First-principles data

* VPtSSe$_3$ in P3m1, (0001) in-plane biaxial strain of +1.6%, no out-of-plane cell relaxation: PBE+D3(BJ) mean nearest-neighbour (NN) spacing 2.487 Å, shortest bond length from Pt to its first coordination sphere 2.416 Å, longest Pt bond length in the first coordination shell 2.489 Å
* SnSi$_3$Ge$_4$ in R3m: LDA average DOS within approximately ±0.2 eV of the Fermi level 0.062 states/eV per atom
* LuTaO$_4$ in I4$_1$md: GGA-PBE volume per atom 13 Å3/atom; vs lab value: LuTaO4 (P2/c): volume 11.92 Å³/atom (diffraction)
* CdGa$_2$O$_4$ in R3m: GGA-PBEsol enthalpy of formation -1.7 eV atom⁻¹; vs lab value: CdGa2O4 (Fd-3m): formation enthalpy -324.1 kcal/mol (298 K)
* Pb$_2$ZrTiO$_6$ in I4mm, +0.8% [001] uniaxial strain: GGA-PBEsol mean lateral strain ε$_{lat}$ -0.201 %
* FeSe in P6$_3$mc: rev-vdW-DF2 enthalpy of formation 0.1 eV atom⁻¹; vs lab value: FeSe (P4/nmm): formation enthalpy -75.3 kJ/mol, or -0.39 eV/atom (298 K)
* NaBiS$_2$ in P4/mmm, pressure: 2 GPa: LDA volume per atom 21 Å3/atom
* wurtzite InN: HSE06 calculated band gap E$_g$ 0.7 eV; vs lab value: band gap 0.7 eV (photoluminescence)
* In$_3$AlN$_4$ in P3m1: SevenNet-0 (machine-learned potential) volume per atom 15 Å3/atom
* SnHfS$_2$Se$_2$, sheet: MACE-MPA-0 (machine-learned potential) enthalpy of formation -0.9 eV atom⁻¹
* ZrSi$_2$N$_4$ in Pm, uniaxial [100] strain of +2%, laterally clamped: PBE0 calculated minimum vertical band gap 4.125 eV
* Mg$_2$CdZn$_3$O$_6$ in Cm, (001) in-plane biaxial strain of +1%: MACE-MPA-0 (machine-learned potential) volume per atom 13 Å3/atom
* NbMoN$_2$ in P$\bar{3}$m1, -2% [0001] uniaxial strain: PET-OMat-S (machine-learned potential) volume per atom 10 Å3/atom
* B1 NaBr: PBE+SOC calculated band gap E$_g$ 4.0 eV; vs lab value: band gap 7.7 eV (single crystal)
* WMoN2 in P3m1: GGA-PBEsol (remark: doubtful: it includes the strain energy of another functional's geometry) enthalpy of formation -0.3 eV atom⁻¹
* YHf$_2$Nb in Pmm2: optB88-vdW (remark: doubtful: it includes the strain energy of another functional's geometry) enthalpy of formation 0.2 eV atom⁻¹
* Sb$_2$SeTe$_2$, sheet, uniaxial strain ε$_{xx}$ = -0.75%, x ∥ shortest lattice vector: WC (remark: doubtful) electron affinity 4.0 eV
* B4 MgS: PET-OMAD-S (machine-learned potential) C$_{44}$ 16.11 GPa, ν$_H$ 0.373, longitudinal sound speed in the polycrystalline material 6.058 km s⁻¹, transverse elastic wave velocity in the polycrystal 2.724 km s⁻¹, θ$_D$^el 323.8 K
* NbIr3 in Pm-3m: GGA-PBE ρ$_{calc}$ 18.44 g/cm³, mean nearest-neighbour (NN) spacing 2.773 Å, lattice parameter a 3.921 Å, average Ir-site bond length (12 nearest neighbors) 2.773 Å; vs lab value: density 18.8 g/cm³ (L12), a = 3.89 Å (diffraction)
* TaWC$_2$ in R$\bar{3}$m, +1.6% [1$\bar{1}$00] uniaxial strain: GGA-PBEsol average DOS within approximately ±0.2 eV of the Fermi level 0.377 states/eV per atom, ⟨v$_F$⟩ 7.284 10⁵ m/s, energy relative to the unstrained structure 4.019 meV/atom, tension-positive uniaxial stress 7.342 GPa
* K$_5$PS$_4$Cl$_2$ in Amm2: GGA-PBEsol lowest zone-center optical phonon frequency (negative if imaginary) 41.16 cm^-1, mean electronic dielectric constant ε$_∞$ 2.956, long-wavelength index of refraction (isotropic average) 1.719
* hexagonal La$_2$O$_2$S, (10$\bar{1}$0) in-plane biaxial strain of +2.4%: GGA-PBE directionally averaged hole effective mass (harmonic mean) 1.354 mₑ, energy relative to the unstrained structure 11.59 meV/atom, average in-plane normal stress (+ tensile, − compressive) 3.693 GPa
* YGa2 in P6/mmm, +1.5% uniaxial strain along [0001]: LDA lowest zone-center optical phonon frequency (negative if imaginary) -36.37 cm^-1
* SnHfS$_3$ in Pnma, -2% [010] uniaxial strain: HSEsol calculated band gap E$_g$ 1.4 eV
* V$_6$GaGe in Pm$\bar{3}$, (001) in-plane biaxial strain of -1%: MACE-MPA-0 (machine-learned potential) energy relative to the unstrained structure 1.821 meV/atom, average in-plane normal stress (+ tensile, − compressive) -2.428 GPa
* CdSiAs2 in R3m: PET-MAD-S 1.6 (machine-learned potential) lowest zone-center optical phonon frequency (negative if imaginary) 53.74 cm^-1
* TlBiSe$_2$ in R$\bar{3}$m: GGA-PBE calculated minimum vertical band gap 0.179 eV
* SbAlNP in P3m1: PET-OMAD-S (machine-learned potential) enthalpy of formation 0.0 eV atom⁻¹
* HfSn2Se6 in P-3m1, on the lattice of HfPt2Se6: rev-vdW-DF2 calculated band gap E$_g$ 0.0 eV
* InGa$_2$AlSb$_4$ in Cm, pressure: 6 GPa: GGA-PBEsol longest In bond length in the first coordination shell 2.721 Å, ΔV/V$_0$ -9.251 %
* MgCd5Se5Te in Cm: HSE06@PBE calculated minimum vertical band gap 1.416 eV
* Si$_3$GeN$_4$SeO in P1: LDA (remark: doubtful: it includes the strain energy of another functional's geometry) enthalpy of formation -1.3 eV atom⁻¹